GGA-PBEsol gives ScGa2AlN4 (space group P3m1) (-4.5% biaxial strain in the (0001) plane) a mean atomic volume of 11.1 Å³/atom.
BEEF-vdW predicts that monoclinic YAl3Hf2N4 (space group Cm, no. 8) has an E_f of -0.95 eV atom⁻¹.
rev-vdW-DF2 gives Rb2CaBrClI2 (space group Immm) an isotropic aggregate VS of 1.282 km/s and a θD^el of 125.7 K.
PET-MAD-S 1.6 (machine-learned potential) predicts that orthorhombic Na3Ba2CaP2Bi (space group Amm2, no. 38) has a lowest zone-center optical phonon frequency (negative if imaginary) of 62.03 cm-1.
optB86b-vdW predicts that orthorhombic Ti2Cr (space group Cmcm, no. 63) (ε_biax = -0.5% in the (001) plane) has an average DOS within approximately ±0.2 eV of the Fermi level of 1.376 states/eV per atom.
MACE-MPA-0 (machine-learned potential) gives NaAgC2 (space group P4/mmm) a mean atomic volume of 19.6 Å³/atom.
SG4 predicts that tetragonal BaIn4GeSi2 (space group P4/mmm, no. 123) has an E_f of -0.08 eV atom⁻¹.
LDA gives trigonal AlPSnS (space group P3m1, no. 156) (remark: without LO-TO splitting) a maximum zone-center phonon frequency (no LO-TO splitting) of 383 cm-1.
GGA-PBEsol gives Heusler MnCo2Si (space group Fm-3m, no. 225) (ε_biax = +1% in the (001) plane) a mean atomic volume of 10.8 Å³/atom. Experiment gives unstrained MnCo2Si (Fm-3m) a volume of 11.09 Å³/atom (diffraction).
HISS gives VF2Cl2 (space group P2/c) (at 3 GPa) a magnetic moment per atom of 0.20 μ_B/atom.
r²SCAN predicts that orthorhombic Ti3Te (space group Cmcm, no. 63) has an E_f of -0.36 eV atom⁻¹.
rigid-ion Morse (force field) predicts that tetragonal ordered Mg0.75Zn0.25O (space group P4/mmm, no. 123) has a total-energy difference E − E_Pm-3m of -0.59 meV/atom.